Simulation summary

formula, space group, case, lab value, theory, result
tetragonal YRhAl₅, P4/mmm, -, -, r2SCAN, lattice constant a 4.272 Å; lattice constant c 6.888 Å
rhombohedral PtTe, R3̄m, -, "a = 3.953, c = 19.794 Å (single crystal, 200 K, single-crystal X-ray diffraction)", r2SCAN+rVV10, lattice constant a 3.964 Å; lattice constant c 20.22 Å
orthorhombic V₆Cr₅In, Immm, -, -, r2SCAN, lattice constant a 4.191 Å; lattice constant b 5.962 Å; lattice constant c 12.45 Å; density 7.266 g/cm³; mean distance to the nearest neighbour 2.484 Å; mean distance from Cr to its 8 nearest neighbours 2.544 Å
Sc4CNO2, I4/mmm, "Y substituting for Sc (next to 1 C, 1 N and 4 O), 1 in 16", -, r2SCAN, lattice constant a 4.541 Å; lattice constant c 9.049 Å; mean distance from the doped site to its 6 nearest neighbours 2.336 Å; change in volume per atom 1.720 %
B20 CoSi, -, "Rh on the Si site, 1/16 substitution", -, r2SCAN, lattice constant a 4.410 Å; mean distance from the doped site to its 13 nearest neighbours 2.564 Å; change in volume per atom 1.817 %
Zr6C3N2, C2/m, -, -, r2SCAN, lattice constant a 5.736 Å; lattice constant b 9.912 Å; lattice constant c 5.700 Å; density 6.652 g/cm³; mean distance to the nearest neighbour 2.247 Å; β of the conventional cell 109.6 °
Ca2Pd, P31m, "Ni substituting for Pd (site 2 of 2), 1 in 9", -, r2SCAN, lattice constant a 7.928 Å; lattice constant c 4.425 Å; mean distance from the doped site to its 9 nearest neighbours 3.153 Å; change in volume per atom -0.462 %
orthorhombic CdZnS₂, Pmm2, "As on the S site (next to 4 Cd), 1/12 substitution", -, r2SCAN, lattice constant a 3.907 Å; lattice constant b 12.20 Å; lattice constant c 5.655 Å; mean distance from the doped site to its 4 nearest neighbours 2.581 Å; change in volume per atom 0.710 %